First-principles data

* Cs2GeF6 (P63mc): DFT (PBE) V/N 20.6 A^3/atom [experiment: Cs2GeF6 (Fm-3m): volume = 20.18 Å³/atom (diffraction)]